We ran mBJ on GeHfO$_8$Sn$_2$ (Cmm2, orthorhombic) and found that its calculated widest gap near the Fermi level is 3.097 eV and its calculated gap between filled and empty levels is 3.097 eV.
We ran DFT (PBEsol) on a $\mathrm{N_{C}}$ center (site 1 of 4) in ordered Ge$_{0.25}$Si$_{0.75}$C (P3m1, trigonal) (1/16 substitution) and found that its calculated widest gap near the Fermi level is 1.508 eV and its calculated gap between filled and empty levels is 0.000 eV.
Experimentally, undoped GaPO4 (P3121) has a band gap of 7.1 eV. When a $\mathrm{As_{P}}$ center in gallium(III) phosphate (I$\bar{4}$, tetragonal) (1/5 substitution) is calculated with HSE06@PBE, the calculated widest gap near the Fermi level is 6.041 eV and the calculated gap between filled and empty levels is 6.041 eV.
We ran DFT (PBE) on a $\mathrm{Ge_{Al}}$ center (site 1 of 2) in ordered In$_{0.5}$Ga$_{0.5}$AlO$_3$ (R3, rhombohedral) (1/8 substitution) and found that its calculated widest gap near the Fermi level is 2.556 eV and its calculated gap between filled and empty levels is 0.000 eV.
As measured, ZnSe0.5Te0.5 (alloy, F-43m) has a band gap of 2.12 eV. When ordered ZnSe$_{0.5}$Te$_{0.5}$ (R3m, rhombohedral) is calculated with hybrid DFT (HSE06), the calculated widest gap near the Fermi level is 1.592 eV and the calculated gap between filled and empty levels is 1.592 eV.
We ran hybrid DFT (HSE06) on a neutral $\mathrm{Zr_{Hf}}$ center (8-fold site) in ordered Hf$_{0.75}$Zr$_{0.25}$O$_2$ (I$\bar{4}$2m, tetragonal) (simulation box of 24 atoms) and found that its calculated widest gap near the Fermi level is 6.045 eV and its calculated gap between filled and empty levels is 6.045 eV.
When Al$_5$InSb$_6$ (C222, orthorhombic) is calculated with PBE+D3(BJ), the calculated widest gap near the Fermi level is 1.104 eV and the calculated gap between filled and empty levels is 1.104 eV.
Measurements on GaN (P63mc) find a band gap of 3.5 eV (wurtzite, 300 K). When wurtzite gallium mononitride (P6$_3$mc, hexagonal) is calculated with LAK, the calculated widest gap near the Fermi level is 2.493 eV and the calculated gap between filled and empty levels is 2.493 eV.
We ran hybrid DFT (HSE06) on a neutral O vacancy (site 2 of 4) in HfSnGe2O8 (Cmm2) (24-atom cell) and found that its calculated widest gap near the Fermi level is 2.188 eV and its calculated gap between filled and empty levels is 2.188 eV.
We ran DFT-LDA on a neutral $\mathrm{P_{As}}$ center (site 3 of 3) in Al$_2$As$_3$Ga$_4$P$_3$ (P3m1, trigonal) (simulation box of 36 atoms) and found that its calculated widest gap near the Fermi level is 0.877 eV and its calculated gap between filled and empty levels is 0.877 eV.
When ordered W$_{0.75}$Mo$_{0.25}$Se$_2$ (P$\bar{6}$m2, hexagonal) is calculated with HSE06@PBE, the calculated widest gap near the Fermi level is 1.234 eV and the calculated gap between filled and empty levels is 1.234 eV.
Experiment gives YTaO4 (P2/c) a band gap of 5.1 eV (powder, absorption edge and luminescence excitation). When M'-type yttrium orthotantalate is calculated with DFT (PBEsol), the calculated widest gap near the Fermi level is 3.966 eV and the calculated gap between filled and empty levels is 3.966 eV.
When a freestanding sheet of HfSe$_6$SnZr is calculated with HSE06@PBE (remark: doubtful), the calculated widest gap near the Fermi level is 0.902 eV.
When a neutral $\mathrm{V_{Zn}}$ center in ordered Cd$_{0.75}$Zn$_{0.25}$Te$_{0.5}$Se$_{0.5}$ (Cmm2, orthorhombic) (simulation box of 32 atoms) is calculated with DFT (PBE) (remark: doubtful: the moment doesn't fit the electron count, so bands are partly filled on this k-mesh), the calculated widest gap near the Fermi level is 0.608 eV and the calculated gap between filled and empty levels is 0.000 eV.
Experimentally, MgZnO2 (alloy, P63mc) has a band gap of 4.5 eV (film). When Y substituting for Mg (site 1 of 3) in MgZnO2 (P3m1) (1 in 9) is calculated with PBEsol+U, the calculated widest gap near the Fermi level is 1.480 eV and the calculated gap between filled and empty levels is 0.000 eV.
We ran HSE06@PBE on a neutral $\mathrm{V_{B}}$ center in cristobalite-type boron arsenate (simulation box of 30 atoms) (remark: doubtful) and found that its calculated widest gap near the Fermi level is 3.152 eV.
We ran SCAN on a neutral $\mathrm{Se_{Sn}}$ center (next to 5 S and 1 Se) in ordered ZrSnS$_{2.5}$Se$_{1.5}$ (Cm, monoclinic) (simulation box of 24 atoms) and found that its calculated widest gap near the Fermi level is 0.220 eV and its calculated gap between filled and empty levels is 0.220 eV.
When a neutral Al vacancy in In2AlAs3 (P3m1) (24-atom cell) is calculated with LAK, the calculated widest gap near the Fermi level is 1.010 eV and the calculated gap between filled and empty levels is 0.000 eV.
When a $\mathrm{H_{O}}$ center (next to 1 Ge, 1 Si and 1 Sn) in ordered Sn$_{0.25}$Ge$_{0.25}$Si$_{0.5}$O$_2$ (Cmm2, orthorhombic) (x_H = 12.5%) is calculated with DFT (PBE), the calculated widest gap near the Fermi level is 1.383 eV and the calculated gap between filled and empty levels is 0.000 eV.
Experimentally, undoped CFKO3Sr (P-6m2) has an optical gap of 6.36 eV (single crystal, UV transmission cut-off wavelength). We ran HSE03 on a $\mathrm{Bi_{Sr}}$ center in CFKO$_3$Sr (Amm2, orthorhombic) (+2% biaxial strain in the (11$\bar{2}$0) plane, 1/4 doping) and found that its calculated widest gap near the Fermi level is 3.078 eV, its calculated gap between filled and empty levels is 1.566 eV, its net spin moment of the cell is 1 μB and its largest spin moment on one atom is 0.590 μB.
When MnS (Cmc21) is calculated with optB88-vdW, the calculated widest gap near the Fermi level is 1.415 eV and the calculated gap between filled and empty levels is 1.415 eV.
We ran DFT (PBEsol) on a $\mathrm{Ag_{Zn}}$ center in ordered Cd$_{0.75}$Zn$_{0.25}$S$_{0.75}$Se$_{0.25}$ (Pm, monoclinic) (1/4 substitution) and found that its calculated widest gap near the Fermi level is 0.891 eV and its calculated gap between filled and empty levels is 0.000 eV.
When a neutral Te vacancy in BiAgSeTe (R3m) (28-atom cell) is calculated with PBE0@PBE, the calculated widest gap near the Fermi level is 1.584 eV and the calculated gap between filled and empty levels is 1.584 eV.
We ran HSE06@PBE on a neutral $\mathrm{Te_{Pb}}$ center (site 2 of 4) in CdPb$_4$STe$_4$ (Cm, monoclinic) (simulation box of 30 atoms) and found that its calculated widest gap near the Fermi level is 0.829 eV and its calculated gap between filled and empty levels is 0.829 eV.